First-principles data

compound; symmetry; case; method; result; expt.
orthorhombic As₂GaTl; Pmc2₁; species: O2; r2SCAN+rVV10; "exothermicity of the O₂ uptake reaction 6.00 eV per molecule; O₂ mass uptake (step 1) 5.7 %"; -
orthorhombic GePd; -; -; PBEsol, at 300 K with vibrations; mean atomic volume at T = 300 K from the PBEsol functional with lattice vibrations 16.01 A^3/atom; volume 15.75 Å³/atom (diffraction)
hexagonal CaGaHg; P6̄m2; -; r2SCAN, for the best-conducting or the mean polarisation; lowest plasmon energy for the most conductive or the average polarisation 7.06 eV; -
NaLi3N; P3m1; -; r2SCAN+rVV10; "smallest principal plasma frequency ħω_p 0.09 eV; solar absorptance of a flat surface 55 %; localized surface plasmon resonance quality factor −ε_1/ε_2 at 1550 nm 2.93; reflectance (1550 nm) 75 %; reflectance difference between polarizations at 1550 nm 55 points"; -
C15 TaV₂; Fd3̄m; -; r²SCAN; Fermi velocity 1.77 10⁵ m/s; -
LuPd2Au; I4/mmm; -; r²SCAN; resistivity ρ at 300 K 7.4 μΩ-cm; -
orthorhombic K₂P₃; Fmmm; -; a learned potential, Reuss's bound at 300 K, on a structure that the potential relaxed and DFT didn't; Reuss-averaged bulk modulus B_R at 300 K (ML potential) 19.4 GPa; -
orthorhombic Hf₃Ni₂Sc; Fmm2; -; r²SCAN; "crystal density 10.81 g/cc; energy above the lowest-energy combination of other phases 81 meV per atom; cohesive energy 5.67 eV atom⁻¹; DOS at the Fermi level 1.01 per eV per atom"; -
monoclinic CuKS; P2₁/m; -; HSE06; volume per atom 32.2 A^3/atom; -
AlVO4; Pc; -; r2SCAN+rVV10; volume per atom 9.5 A^3/atom; -
CuGaBr2Cl2; C2; -; the Bethe-Salpeter equation (on r2SCAN's bands); "E_b^BSE (lowest singlet exciton) 0.624 eV; energy offset ΔE of the lowest optically bright exciton from the lowest singlet state 0.000 meV; total oscillator strength per unit volume of the lowest-energy bright exciton 0.16 per nm³; exciton singlet–triplet splitting 94.8 meV"; -
NaBF4; I-42m; -; HSE06; calculated direct band gap 11.00 eV; -
trigonal As₂O₆Pb; P3̄1m; -; r²SCAN; "crystal density 6.57 g/cc; energy above the lowest-energy combination of other phases -67 meV per atom; cohesive energy 4.24 eV atom⁻¹"; density 6.42 g/cm³ (288 K)
cubic As₂Nb₃Se₅; I4̄3m; -; a learned potential, on a structure that the potential relaxed and DFT didn't; "volume after relaxation with a machine-learning interatomic potential instead of DFT 18.67 A^3/atom; formation energy from a machine-learning potential on its own relaxed structure without DFT relaxation -0.810 eV atom⁻¹; machine-learned force field energy above the hull of competing phases (MLFF-optimised geometry, not optimised by DFT) 18 meV per atom"; -
cubic IrSbTe; P2₁3; -; r²SCAN; ε_∞ 17.70; -
monoclinic GeLi₂O₃; C2/c; -; PBE0; net magnetization 0.00 μB per atom; -
tetragonal AcNiSi₃; I4mm; -; phonons alone in PBEsol, at 300 K; electron mean free path at 300 K 15.3 nm; -
orthorhombic NaSeTl; Pnma; -; HSE06+D3; calculated bandgap 1.56 eV; -
tetragonal Br₃K; I4/mcm; -; r2SCAN+rVV10; calculated bandgap 2.12 eV; -
tetragonal AlHf₅Pb₂; I4/mcm; -; r2SCAN+rVV10; formation energy from the elements -0.28 eV atom⁻¹; -
tetragonal CrNaO₂; I4₁/amd; -; r2SCAN+U+rVV10; formation energy from the elements -2.06 eV atom⁻¹; CrNaO2 (R-3m): formation enthalpy -208.9 kcal/mol (298 K)
rhombohedral HfN₂Zr; R3̄m; -; PBEsol; net magnetization 0.00 μB per atom; -
GdIrSnH2; P63/mmc; -; r²SCAN; volume per atom 14.7 A^3/atom; -
Zr3Sb; I-4; -; r²SCAN; volume per atom 23.2 A^3/atom; -